Crystal & Symmetry & System & Theory & Remark & Result & experiment \\
\hline
rhombohedral ZnInAsTe & R3m & Br-for-Te substitution (BrTe), 1 out of 7 & HLE16 & - & calculated maximum bandgap in the neighbourhood of the Fermi energy 0.692 eV; calculated occupied-unoccupied gap 0.000 eV & - \\
PdSe6I2 & - & As-for-Se substitution (AsSe) (site 2 of 3) in a sheet, 1 out of 24 & r2SCAN+D3(BJ) & - & calculated maximum bandgap in the neighbourhood of the Fermi energy 0.842 eV; calculated occupied-unoccupied gap 0.842 eV & - \\
monoclinic hafnium molybdate & C2/c & - & HSE06 & - & calculated maximum bandgap in the neighbourhood of the Fermi energy 4.484 eV; calculated occupied-unoccupied gap 4.484 eV & - \\
monoclinic InGa2P3 & P2 & - & r²SCAN & - & calculated maximum bandgap in the neighbourhood of the Fermi energy 1.586 eV; calculated occupied-unoccupied gap 1.586 eV & - \\
Bi2InFeO6 & R3 & - & r²SCAN & doubtful: two programs disagree under PBEsol & calculated maximum bandgap in the neighbourhood of the Fermi energy 1.725 eV; calculated occupied-unoccupied gap 1.725 eV & - \\
HgZnSe2 & P-4m2 & Br substituting for Se, 1 in 16 & HSE06 & - & calculated maximum bandgap in the neighbourhood of the Fermi energy 0.805 eV; calculated occupied-unoccupied gap 0.000 eV & - \\
rorisite (CaFCl) & P4/nmm & neutral Cl vacancy (VCl), supercell size: 48 atoms & HSE06 & - & calculated maximum bandgap in the neighbourhood of the Fermi energy 5.101 eV; calculated occupied-unoccupied gap 1.377 eV; net spin magnetic moment per cell 1 Bohr magnetons; largest atomic spin magnetic moment 0.019 Bohr magnetons & - \\
cubic double perovskite strontium aluminum niobate & - & Ir-for-Nb substitution (IrNb), 1 out of 4 & vdW-DF & - & calculated maximum bandgap in the neighbourhood of the Fermi energy 1.991 eV; calculated occupied-unoccupied gap 0.000 eV & - \\
triclinic CdSnPSb & P1 & Pb-for-Sn substitution (PbSn), 1 out of 10 & HSE06 & - & calculated maximum bandgap in the neighbourhood of the Fermi energy 0.526 eV; calculated occupied-unoccupied gap 0.526 eV & - \\
Pb4Sn2S3Se3 & Pmm2 & neutral Se vacancy (site 2 of 3), 24-atom cell & PBE0 & doubtful: the k-mesh, or the interpolation on it, may be too coarse & calculated maximum bandgap in the neighbourhood of the Fermi energy 0.765 eV; calculated occupied-unoccupied gap 0.765 eV & - \\
monoclinic LaY5N6 & C2/m & Hf-for-Y substitution (HfY) (site 2 of 3), 1 out of 20 & r2SCAN+SOC & - & calculated maximum bandgap in the neighbourhood of the Fermi energy 0.586 eV; calculated occupied-unoccupied gap 0.000 eV & - \\
CdIn2O4 & I41/amd & Bi substituting for Cd, 1 in 4 & HSE06 & - & calculated maximum bandgap in the neighbourhood of the Fermi energy 1.856 eV; calculated occupied-unoccupied gap 0.000 eV & - \\
RbEuAsS3 & P21/c & - & HISS & - & calculated maximum bandgap in the neighbourhood of the Fermi energy 3.006 eV; calculated occupied-unoccupied gap 3.006 eV; largest atomic spin magnetic moment 6.943 Bohr magnetons & band gap 2.0 eV \\
BaMgSi & Pnma & - & B3PW91 & - & calculated maximum bandgap in the neighbourhood of the Fermi energy 0.788 eV; calculated occupied-unoccupied gap 0.788 eV & - \\
wolframite-type magnesium wolframate & - & As-for-W substitution (AsW), 1 out of 8 & HSEsol & - & calculated maximum bandgap in the neighbourhood of the Fermi energy 2.958 eV; calculated occupied-unoccupied gap 1.315 eV; net spin magnetic moment per cell 1 Bohr magnetons; largest atomic spin magnetic moment 0.423 Bohr magnetons & undoped MgWO4 (wolframite, P2/c): band gap 4.06 eV (direct, optical absorption) \\
orthorhombic Cd6STe5 & C222 & neutral S on the Te site (STe) (site 1 of 3), supercell size: 24 atoms & GW (G0W0 from r2SCAN) & - & calculated maximum bandgap in the neighbourhood of the Fermi energy 1.137 eV; calculated occupied-unoccupied gap 1.137 eV & - \\
MgTl2Cl4 & C2/m & O substituting for Cl (2-fold site), 8.33% O & OFR2 & - & calculated maximum bandgap in the neighbourhood of the Fermi energy 2.338 eV; calculated occupied-unoccupied gap 0.530 eV & - \\
InGa5AlP7 & Imm2 & B substituting for Ga (site 3 of 5), 1 in 10 & HSE06 & - & calculated maximum bandgap in the neighbourhood of the Fermi energy 1.903 eV; calculated occupied-unoccupied gap 1.903 eV & - \\
trigonal Cd4Zn4S3Se5 & P3m1 & - & HSE06 & - & calculated maximum bandgap in the neighbourhood of the Fermi energy 1.808 eV; calculated occupied-unoccupied gap 1.808 eV & - \\
CaLa2SnO6 & R-3 & Ta substituting for Sn, 1 in 4 & AM05 & - & calculated maximum bandgap in the neighbourhood of the Fermi energy 3.470 eV; calculated occupied-unoccupied gap 0.394 eV & - \\
cubic Cs2ScAgF6 & Fm-3m & neutral Ag on the Sc site (AgSc), supercell size: 40 atoms & MS0 & - & calculated maximum bandgap in the neighbourhood of the Fermi energy 3.011 eV; calculated occupied-unoccupied gap 0.000 eV & - \\
tetragonal germanium disulphide & I-42d & - & r2SCAN0 & - & calculated maximum bandgap in the neighbourhood of the Fermi energy 4.620 eV; calculated occupied-unoccupied gap 4.620 eV & GeS2 (amorphous, glass): optical gap 3.2 eV (approximate) \\
trigonal W2S2SeTe & P3m1 & - & HSE06 & doubtful & calculated maximum bandgap in the neighbourhood of the Fermi energy 0.354 eV & - \\
rhombohedral Na2TiTeO6 & R-3 & neutral Ti on the Te site (TiTe), supercell size: 40 atoms & DD-RSH-CAM & - & calculated maximum bandgap in the neighbourhood of the Fermi energy 2.450 eV; calculated occupied-unoccupied gap 1.548 eV; largest atomic spin magnetic moment 0.303 Bohr magnetons & - \\
wolframite-type indium orthovanadate & P2/c & Li-for-vanadium substitution (Li_V), 1 out of 4 & HSE06 & doubtful & calculated maximum bandgap in the neighbourhood of the Fermi energy 1.019 eV & - \\
tetragonal CsNiC2N2Cl & I4/mmm & neutral native Ni interstitial (Ni_i), supercell size: 28 atoms & HSE06 & - & calculated maximum bandgap in the neighbourhood of the Fermi energy 1.884 eV; calculated occupied-unoccupied gap 1.884 eV; net spin magnetic moment per cell 4 Bohr magnetons; largest atomic spin magnetic moment 1.621 Bohr magnetons & - \\
α-dimagnesium tricarbide & - & Ni-for-C substitution (NiC) (2-fold site), 1 out of 24 & r²SCAN & - & calculated maximum bandgap in the neighbourhood of the Fermi energy 1.243 eV; calculated occupied-unoccupied gap 0.420 eV & - \\
cubic Ba2ZrTiO6 & Fm-3m & La-for-Zr substitution (LaZr), 1 out of 4 & HISS & - & calculated maximum bandgap in the neighbourhood of the Fermi energy 3.927 eV; calculated occupied-unoccupied gap 0.000 eV; largest atomic spin magnetic moment 0.206 Bohr magnetons & undoped Ba2ZrTiO6 (alloy, Pm-3m): band gap 3.3 eV (diffuse reflectance) \\
triclinic Bi3Sb3S2Te7 & P1 & - & LDA & - & calculated maximum bandgap in the neighbourhood of the Fermi energy 0.348 eV; calculated occupied-unoccupied gap 0.348 eV & - \\
In2S3 & R-3c & Al substituting for In, 1 in 12 & r2SCAN+D3(BJ)-ATM & - & calculated maximum bandgap in the neighbourhood of the Fermi energy 1.234 eV; calculated occupied-unoccupied gap 1.234 eV & undoped In2S3 (I41/amd): band gap 2.1 eV \\
half-Heusler TiFeTe & - & S-for-Te substitution (STe), 1 out of 16 & HISS & - & calculated maximum bandgap in the neighbourhood of the Fermi energy 1.954 eV; calculated occupied-unoccupied gap 1.954 eV & - \\
monoclinic MgCdIn4O8 & C2/m & Pb-for-In substitution (PbIn) (6-fold site), 1 out of 8 & HSE06 & - & calculated maximum bandgap in the neighbourhood of the Fermi energy 1.124 eV; calculated occupied-unoccupied gap 0.000 eV & - \\